DFT results

monoclinic Ca₂P₃Pa (C2/m, monoclinic) by DFT (r2SCAN) → formation enthalpy -1.5 eV per atom
rhombohedral BaCaO₈Ru₂ (R-3, rhombohedral) by DFT (r2SCAN) → formation enthalpy -1.7 eV per atom
AgP3O9 (C2221) by DFT (r2SCAN) → formation enthalpy -1.7 eV per atom
monoclinic HoPm₂Rb₃Se₆ (C2/m, monoclinic) by r²SCAN+rVV10 → formation enthalpy -2.0 eV per atom
cubic Pd₄Sb₁₂Sr (Im-3, cubic) by r²SCAN+rVV10 → formation enthalpy -0.3 eV per atom
monoclinic Ca₅Zn₂ (C2/c, monoclinic) by DFT (r2SCAN) → formation enthalpy -0.1 eV per atom
tetragonal CoDy₂Ga₈ (P4/mmm, tetragonal) by DFT (r2SCAN) → formation enthalpy -0.5 eV per atom
monoclinic Br₂Cu₂IRb (P2₁/m, monoclinic) by r²SCAN+rVV10 → formation enthalpy -0.8 eV per atom
tetragonal Co₂MnSn (P4/mmm, tetragonal) by DFT (r2SCAN) → formation enthalpy 0.0 eV per atom; vs measured: Co2MnSn (Fm-3m): formation enthalpy = -62.5 kJ/mol (give or take 0.029, at 298 K, by direct synthesis calorimetry)
TiTaAlN (P-6m2) by DFT (r2SCAN) → formation enthalpy -1.0 eV per atom
cubic H₄K₃Rb (Pm-3m, cubic) by DFT (r2SCAN) → formation enthalpy -0.3 eV per atom
monoclinic Ba₂MnNbO₆ (C2/c, monoclinic) by r²SCAN+U → formation enthalpy -3.0 eV per atom
tetragonal AtBi₃O₄ (P4/mmm, tetragonal) by DFT (r2SCAN) → formation enthalpy -1.2 eV per atom
orthorhombic Ta₁₁W (Cmmm, orthorhombic) by DFT (r2SCAN) → formation enthalpy 0.0 eV per atom
Li2AgLaCl6 (R3) by DFT (r2SCAN) → formation enthalpy -2.0 eV per atom
tetragonal CoHf₂Zn (P4/mmm, tetragonal) by DFT (r2SCAN) → formation enthalpy -0.3 eV per atom
hexagonal In₂Nb₃S₂Se₄ (P-6m2, hexagonal) by r²SCAN+rVV10 → formation enthalpy -0.9 eV per atom
trigonal Cl₂F₆Rb₃W (P-3m1, trigonal) by r²SCAN+U → formation enthalpy -2.7 eV per atom
antiperovskite Y3TlC (Pm-3m) by DFT (r2SCAN) → formation enthalpy -0.6 eV per atom
orthorhombic CoGe₂Y (Immm, orthorhombic) by DFT (r2SCAN) → formation enthalpy -0.6 eV per atom
In2AlSb3 (I-4m2) by r²SCAN+rVV10 → formation enthalpy -0.2 eV per atom
monoclinic BiSi₂Te₃Y₆ (C2/m, monoclinic) by r²SCAN+rVV10 → formation enthalpy -1.4 eV per atom
rhombohedral HKSe (R3m, rhombohedral) by r²SCAN+rVV10 → formation enthalpy -0.8 eV per atom; vs measured: HKSe (R-3m): formation enthalpy = -35.9 kcal/mol (298 K)
cubic Ge₆Rh₇Tm₄ (Im-3m, cubic) by DFT (r2SCAN) → formation enthalpy -1.0 eV per atom